PW91 predicts that C2 Ge1 Pb3 (Cmc21) has an average DOS within approximately ±0.4 eV of the Fermi level of 0.363 states/eV per atom.
LDA predicts that a two-dimensional (2D) nanosheet of Mo1 Se1 Te1 has a calculated minimum direct band gap of 1.404 eV.
r2SCAN predicts that Br5 Cl1 Rb6 (C2/m) (+1% isotropic strain within the (100) plane) has an E_strained − E_unstrained of 0.659 meV per atom and an average in-plane stress (tensile positive) of 0.340 GPa.
PET-OMAD-S (machine-learned potential) gives B1 Ga1 P2 (P3m1) a cell volume per atom of 16 Å3/atom.
PBE predicts that Fe3 Ni5 (Pmm2) (+1% isotropic strain within the (001) plane) has a magnetic moment of 1.4 μB per atom.
LDA gives In2 N8 Si3 Zn3 (Pm) (under uniaxial strain of -1.5% in the [100] direction, other dimensions fixed) a CBM effective mass of 0.26 m_0.
PBE gives Hg2 Mg3 Se6 Zn1 (P3m1) a bulk modulus B of 45 GPa.
PBEsol gives Lu1 Na1 O2 (R-3m) (1.5 GPa) a cell volume per atom of 16 Å3/atom.
PBEsol gives C2 Si1 Zr1 (Cm) a formation energy per atom of 0.0 eV per atom.
SCAN predicts that NbC (P-6m2) has a calculated energy band gap of 0.0 eV. Experiment gives NbC (phase not stated) a band gap of 0 eV (a metal, no gap).
rev-vdW-DF2 gives Bi1 Ge2 S5 Sc1 (P3m1) a cell volume per atom of 22 Å3/atom.
r2SCAN predicts that Ge4 Si3 Sn3 (Cm) (+2% isotropic strain within the (11-20) plane) has an E_strained − E_unstrained of 8.179 meV per atom and an average in-plane stress (tensile positive) of 2.694 GPa.
rigid-ion Morse (force field) gives SnGeO4 (Cmmm) (at 7.5 GPa) a cell volume per atom of 10 Å3/atom.
PBEsol gives La3Sc2N5 (C2/m) (+1.5% biaxial strain in the (001) plane, other dimensions held) a mean nearest-neighbor separation of 2.343 angstrom, a shortest Sc–neighbor distance in the first coordination shell of 2.187 angstrom and a first-shell Sc bond distance (max.) of 2.658 angstrom.
HSE06@PBE gives HfZrO4 (hafnium zirconate) (Pc) (under biaxial strain of +1% in the (001) plane, other dimensions fixed) a calculated energy band gap of 5.9 eV.
PBEsol gives Cu1 Mg1 O2 (Pmn21) a magnetic moment of 0.2 μB per atom.
PBE predicts that Al1 Cu2 In1 O4 (P-3m1) has a mass density of 5.653 g/cm³, a mean nearest-neighbor separation of 1.920 angstrom, a cell length a of 3.111 angstrom, a unit-cell parameter c of 11.67 angstrom and an average nearest-neighbor distance at the 6-coordinate In site of 2.156 angstrom.
PBEsol gives As4 Li7 V1 (C2/c) (shear strain of +3.6% between the [100] and [010] directions) a mean nearest-neighbor separation of 2.481 angstrom, a shortest Li–neighbor distance in the first coordination shell of 2.517 angstrom and a first-shell Li bond distance (max.) of 3.101 angstrom.
PBE gives Na3 Se4 Sr1 Y1 (P-43m) a lowest optical-branch frequency at the BZ center (negative for an imaginary mode) of 46.78 cm^-1.
LDA predicts that Sm2S3 (samarium sesquisulfide) (Pnma) has a formation energy per atom of -2.1 eV per atom. Experiment gives Sm2S3 (phase not stated) a formation enthalpy of -1058 kJ/mol (298.15 K).
PBE predicts that Ag1 Na1 O1 (I4/mmm) (uniaxial strain ∥ [001]: -1%) has a static dielectric constant ε_0 of 7.
PBE gives Al7 Ga1 N8 (P3m1) (-1.5% isotropic strain within the (0001) plane) a strain along the (0001) plane normal of 0.773 %.
GFN1-xTB (tight binding) gives PbSiGe6 (Amm2) (-1.6% uniaxial strain along [010]) (remark: doubtful: the k-mesh, or the interpolation on it, may be too coarse) an average DOS within approximately ±0.2 eV of the Fermi level of 0.069 states/eV per atom.
SCAN predicts that Mo1 Se4 Sn3 Te4 (P3m1) (remark: doubtful: it includes the strain energy of another functional's geometry) has a formation energy per atom of 0.0 eV per atom.
PBE gives C1 Hf2 N1 (Pm) a formation energy per atom of -1.4 eV per atom.
PBEsol gives Ag4 Co1 (P-1) an average DOS within approximately ±0.4 eV of the Fermi level of 0.842 states/eV per atom and a highest spin moment of any atom of 1.767 μ_B.
PBE+U predicts that Ag1 Fe1 O8 S2 (C2/m) has a cell volume per atom of 14 Å3/atom.
HSEsol gives PbSrTi2O6 (P4mm) a calculated energy band gap of 3.2 eV. When Pb0.5Sr0.5TiO3 (alloy) is measured, the optical gap is 3.55 eV (film).
PET-OMAD-S (machine-learned potential) predicts that Mg1 Pb1 S6 Zr2 (Pmm2) (under biaxial strain of +1% in the (100) plane, other dimensions fixed) has an E_strained − E_unstrained of 1.823 meV per atom and an average in-plane stress (tensile positive) of 0.781 GPa.
r2SCAN gives In4PAs3 (P-43m) a cell volume per atom of 28 Å3/atom.
LDA gives Hg2Mn4Se5Te (P3m1) (remark: doubtful: it includes the strain energy of another functional's geometry) a formation energy per atom of 0.1 eV per atom.
PBEsol gives M'-yttrium orthotantalate (P2/c) (-3.6% isotropic strain within the (001) plane) a cell length a of 4.921 angstrom, a b of 5.226 angstrom, a unit-cell parameter c of 5.414 angstrom, a mass density of 8.002 g/cm³, a mean nearest-neighbor separation of 1.956 angstrom and a shortest Y–neighbor distance in the first coordination shell of 2.248 angstrom. In the lab, YTaO4 (M' monoclinic, P2/c) shows a density of 7.55 g/cm³ (lightly doped phosphor). In the lab, YTaO4 (P2/c) shows a = 5.11, c = 5.292 Å (XRD, on the paper's own axes).